- Ge3Ga2Te6 in R3m, (0001) biaxial strain, ε = +2%: rev-vdW-DF2 mean atomic volume 27.8 Å3/atom
- La4PdNiO8 in C2/m, at 3 GPa: DFT (PBE) (remark: not the ground state) mean atomic volume 14.4 Å3/atom
- Cu2NF in P-4m2, at p = 10 GPa: DFT (PBEsol) mean atomic volume 10.6 Å3/atom
- C11b Cr2Al in I4/mmm: DFT (PBEsol) mean atomic volume 12.2 Å3/atom
- Be3ZnS2Se2 in P3m1: MACE-MPA-0 (machine-learned potential) mean atomic volume 17.6 Å3/atom
- monoclinic triiron tetraselenide in C2/m, in the ferromagnetic phase: DFT (PBE) mean atomic volume 16.4 Å3/atom; vs expt.: Fe3Se4 (C2/m): volume 17.70 Å³/atom (diffraction)
- NbW3Se8 in Pmm2: GFN1-xTB (tight binding) mean atomic volume 18.5 Å3/atom
- Ga4N3Sb in P3m1, at p = 1 GPa: rev-vdW-DF2 mean atomic volume 15.2 Å3/atom
- ordered Sc0.6In0.4N in I4/mmm, (001) biaxial strain, ε = +0.5%: r2SCAN+D3(BJ) mean atomic volume 11.8 Å3/atom
- Nb2SSe3 in P3m1: GFN1-xTB (tight binding) mean atomic volume 16.9 Å3/atom
- MgPbF6 in P4/mmm: MACE-MPA-0 (machine-learned potential) mean atomic volume 18.8 Å3/atom; vs expt.: MgPbF6 (R-3): volume 13.88 Å³/atom (diffraction)
- Cr3TlTe3 in P63/m: DFT (LDA) mean atomic volume 22.1 Å3/atom
- Ge3Ti5C5Sn3 in P3m1: rev-vdW-DF2 mean atomic volume 17.4 Å3/atom
- TaMo3S6Se2 in Imm2: PBE+D3(BJ) mean atomic volume 18.2 Å3/atom
- TaCuAl10 in R-3: rSCAN mean atomic volume 15.7 Å3/atom
- YHfNbAl in Pmm2: PET-OMat-S (machine-learned potential) mean atomic volume 21.7 Å3/atom
- LuYAl2O6 in P4/mmm: DFT (PBEsol) mean atomic volume 9.9 Å3/atom
- PtRu2GaAl2 in Cmmm, at p = 7.5 GPa: DFT (PBE) mean atomic volume 13.5 Å3/atom
- Ni3In2Bi2 in C2/m: MACE-MPA-0 (machine-learned potential) mean atomic volume 19.8 Å3/atom
- Hf4CN2 in I-4m2, (100) biaxial strain, ε = -2.4%: DFT (PBEsol) mean atomic volume 12.9 Å3/atom
- Ga4SbAs3 in P3m1: revPBE mean atomic volume 26.0 Å3/atom
- ZrCo6Ge3Si3 in P-6m2, +1% biaxial strain in the (0001) plane: SevenNet-l3i5 (machine-learned potential) mean atomic volume 12.8 Å3/atom
- PbSnSTe in Pmmn, +1.2% uniaxial strain parallel to [001]: PET-OMat-S (machine-learned potential) mean atomic volume 30.2 Å3/atom
- SnSrTi2O6 in P4/mmm: MACE-MPA-0 (machine-learned potential) mean atomic volume 12.3 Å3/atom
- WO3 (tungsten trioxide) in P4/nmm: DFT (LDA) mean atomic volume 13.6 Å3/atom; vs expt.: volume 13.83 Å³/atom (diffraction)
- fcc tantalum: DFT (PBEsol) mean atomic volume 18.2 Å3/atom; vs expt.: Ta (P-421m): volume 18.41 Å³/atom (diffraction)
- LiZn4PBi2 in P4/mmm, at p = 3 GPa: DFT (PBEsol) mean atomic volume 24.5 Å3/atom
- GeZrO3 in Pm-3m: LAK mean atomic volume 14.3 Å3/atom
- B27 iron monoboride, +2.25% uniaxial strain parallel to [010]: DFT (PBE) mean atomic volume 8.0 Å3/atom; vs expt.: unstrained FeB (Pnma): volume 8.23 Å³/atom (300 K, diffraction)
- Ba2AlNbO6 (barium aluminum niobate) in Fm-3m: PBE+D3(BJ) mean atomic volume 12.7 Å3/atom
- AgNbS3 in R3c, +2.4% uniaxial strain parallel to [1-100]: MACE-MPA-0+D3(BJ) (machine-learned potential) mean atomic volume 19.6 Å3/atom
- HfTi3O8 in Cmmm, +0.75% biaxial strain in the (010) plane: CHGNet 0.3.0 (machine-learned potential) mean atomic volume 11.3 Å3/atom